Calculated properties

Crystal & Space group & System & Functional & Result & measured \\
\hline
rorisite (CaFCl) & - & - & DFT-PBE & lowest optical phonon at the zone centre (negative if imaginary) 123.7 cm⁻¹; mean electronic relative permittivity 3.019; long-wavelength refractive index (mean over directions) 1.738; birefringence (extraordinary less ordinary index) -0.031 & refractive index 1.668 (at 589 nm, in the basal plane) \\
trigonal elemental selenium & P3$_{2}$21 & - & DFT-r2SCAN & elastic constant C33 81.06 GPa; elastic constant C44 14.21 GPa; Poisson's ratio (Hill average) 0.270; longitudinal speed of sound in a polycrystal 2.333 km/s; transverse speed of sound in a polycrystal 1.309 km/s; elastic Debye temperature 141.1 K & C33 74.1 GPa (hexagonal, single crystal, 300 K), C44 14.9 GPa (hexagonal, single crystal, 300 K), Poisson's ratio 0.27 (from measured elastic constants, ultrasonic), longitudinal speed of sound 3350 m/s, or 3.35 km/s (293 K), Debye temperature 152 K (in the low-temperature limit); Se (amorphous): transverse speed of sound 0.96 km/s (290 K) \\
SnSi$_{2}$Ge$_{3}$ & Imm2 & biaxial ε$_{∥}$ = +1.2%, (001) plane & DFT-PBEsol & longest distance from Sn to its first shell of neighbours 2.652 Å; strain normal to the (001) plane -0.974 % & - \\
matlockite-type BaFBr & P4/nmm & - & DFT-PBE & volume 26 Å³/atom & volume 25.20 Å³/atom (diffraction) \\
L12 Cu$_{3}$Pt & - & - & DFT (LDA) & volume 12 Å³/atom & - \\
NbTaN$_{2}$ & P$\bar{6}$m2 & - & DFT-PBEsol & elastic Debye temperature 648.5 K & - \\
anatase titanium(IV) oxide & I4$_{1}$/amd & +1% [110] uniaxial strain & DFT-PBEsol & volume 11 Å³/atom & unstrained TiO2 (I41/amd): volume 11.35 Å³/atom (298 K, diffraction) \\
Mo$_{2}$SSe$_{3}$ & - & two-dimensional (2D) nanosheet & DFT-PBEsol & electron effective mass 0.60 m_e & - \\